According to PBEsol, Sr₄Te₃Se in #221 has a static dielectric constant of 13.

According to PBE, Ca₃HfCAs₂ in #187 has a volume of 24 Å³ per atom.

At the PET-MAD-S 1.6 (machine-learned potential) level, In₂PAs in #160 shows a volume of 27 Å³ per atom.

According to PBE+D3(BJ), CdZnTe₂ in #115 ((110) biaxial strain, ε = -2.4%) has a hole mass (harmonic mean over directions) of 0.167 m_e, an energy relative to the unstrained cell of 5.812 meV/atom and a mean in-plane stress, positive in tension of -1.245 GPa.

According to LDA, monoclinic ZrO2 in P21/c (remark: doubtful) has a hole mass (harmonic mean over directions) of 3.053 m_e.

At the rSCAN level, RuNi in P3m1 shows a density of states within about 0.2 eV of the Fermi level of 1.265 states/eV per atom.

According to rev-vdW-DF2, CrSBr in #59 has a longest distance from S to its first shell of neighbours of 2.393 Å.

According to PBE, KH₃F₄ in #167 (uniaxial [1-100] strain of +4.5%, laterally clamped) has a mean distance to the nearest neighbour of 1.273 Å, a shortest distance from K to its first shell of neighbours of 2.771 Å and a longest distance from K to its first shell of neighbours of 2.844 Å.

At the PBEsol level, Ni2GeSi in Pmc21 (+1.5% uniaxial strain along [100]) shows a volume of 12 Å³ per atom.

According to GW (G₀W₀@PBE), SiGe in #53 has a calculated band gap of 0.9 eV. Experiment gives Si0.5Ge0.5 (alloy, amorphous) an optical gap of 1.43 eV (film, hydrogenated a-Si,Ge:H, about 50 at.% Ge, magnetron sputtered, Tauc plot).

According to r²SCAN, Ru₄Pt in #164 has a lattice constant a of 2.716 Å, a lattice constant c of 21.80 Å, a density of 14.29 g/cm³, a mean distance to the nearest neighbour of 2.639 Å, a shortest distance from Pt to its first shell of neighbours of 2.716 Å and a longest distance from Pt to its first shell of neighbours of 2.901 Å.

At the PBEsol level, Mn₂PtPd₅ in #123 ((110) biaxial strain, ε = -0.8%) shows a strain normal to the (110) plane of 0.731 %.

At the MACE-MPA-0 (machine-learned potential) level, Zn₃SSe₂ in #164 shows a volume of 18 Å³ per atom.

At the PBE level, HfZrO₄ in #59 (+2% strain applied along the [010] axis) shows an energy relative to the unstrained cell of 2.824 meV/atom and a uniaxial stress, positive in tension of 4.071 GPa.

At the MACE-MPA-0 (machine-learned potential) level, BaPbNb₂O₆ in #123 shows an elastic constant C44 of 41.14 GPa, a Poisson's ratio (Hill average) of 0.348, a longitudinal speed of sound in a polycrystal of 5.751 km/s, a transverse speed of sound in a polycrystal of 2.777 km/s and an elastic Debye temperature of 384.1 K.

At the PBEsol level, Si₂GeSn in #25 (+2% strain applied along the [001] axis) shows a lattice constant a of 4.032 Å, a lattice constant b of 4.054 Å, a lattice constant c of 5.899 Å, a density of 4.263 g/cm³, a mean distance to the nearest neighbour of 2.454 Å and a shortest distance from Sn to its first shell of neighbours of 2.573 Å.

According to PBEsol, GeSi₂O₆ in #5 ((001) biaxial strain, ε = -1%) (remark: doubtful) has a hole mass (harmonic mean over directions) of 3.484 m_e.

At the LDA level, alpha-GeTe shows a shear modulus (Hill average) of 33.77 GPa, a Young's modulus (Hill average) of 80.97 GPa, an elastic constant C11 of 109.0 GPa, an elastic constant C12 of 20.59 GPa and an elastic constant C13 of 25.87 GPa. When it is measured, the shear modulus is 20 GPa (resonant ultrasound spectroscopy at room temperature) and the Young's modulus is 50.9 GPa (resonant ultrasound spectroscopy at room temperature).

At the PBE level, Ta₃CrO₈ in #71 (using the V₃CrO₈ cell parameters) shows a mean distance to the nearest neighbour of 1.884 Å and a mean distance from the Ta site to its 6 nearest neighbours of 1.960 Å.

According to PBEsol, α′-Ag3In in Pm-3m (at 15 GPa) (remark: doubtful) has a density of states within about 0.2 eV of the Fermi level of 0.261 states/eV per atom.

At the WC level, PbSrTi₂O₆ in #99 (+3% strain applied along the [110] axis) (remark: doubtful) shows a mean electron effective mass of 0.61 electron masses.

According to PET-OMat-S (machine-learned potential), Pt7Li in Fm-3m (on the lattice of Pt7Cu) has a bulk modulus of 204 GPa.

According to GFN1-xTB (tight binding), SnGe in F-43m has a bulk modulus of 65 GPa.

At the PBEsol level, PtS in #194 (remark: doubtful) shows a mean Fermi velocity of 4.242 10⁵ m/s.

At the PBE level, Nb₃Cr₈Al in #160 shows a net magnetic moment of 0.0 μB per atom.

According to r2SCAN+rVV10, 2H delafossite CuInO₂ ((0001) biaxial strain, ε = -1.2%) has an energy relative to the unstrained cell of 2.549 meV/atom and a mean in-plane stress, positive in tension of -2.555 GPa.

According to PBE, Pb₂OTe in #166 has a density of 9.046 g/cm³, a mean distance to the nearest neighbour of 2.847 Å, a lattice constant a of 4.142 Å, a lattice constant c of 20.68 Å and a mean distance from the Pb site to its 3 nearest neighbours of 2.728 Å.

At the r²SCAN level, Sr₂SnNbO₆ in #123 shows a density of states within about 0.2 eV of the Fermi level of 0.329 states/eV per atom.

At the PET-OMat-S (machine-learned potential) level, SrCaGa₂H₂F₈ in #139 ((100) biaxial strain, ε = -2%) shows an energy relative to the unstrained cell of 5.538 meV/atom and a mean in-plane stress, positive in tension of -3.406 GPa.

At the MACE-MPA-0 (machine-learned potential) level, MnIn2TiO6 in P-6m2 (-2% uniaxial strain along [11-20]) shows a volume of 13 Å³ per atom.

According to MACE-MPA-0+D3(BJ) (machine-learned potential), MgZnTe₂ in #115 has a lowest optical phonon at the zone centre (negative if imaginary) of 45.60 cm⁻¹.

According to PBEsol, Si₄CGe₃ in #38 (+0.8% strain applied along the [010] axis) (remark: doubtful) has a density of states within about 0.2 eV of the Fermi level of 0.135 states/eV per atom.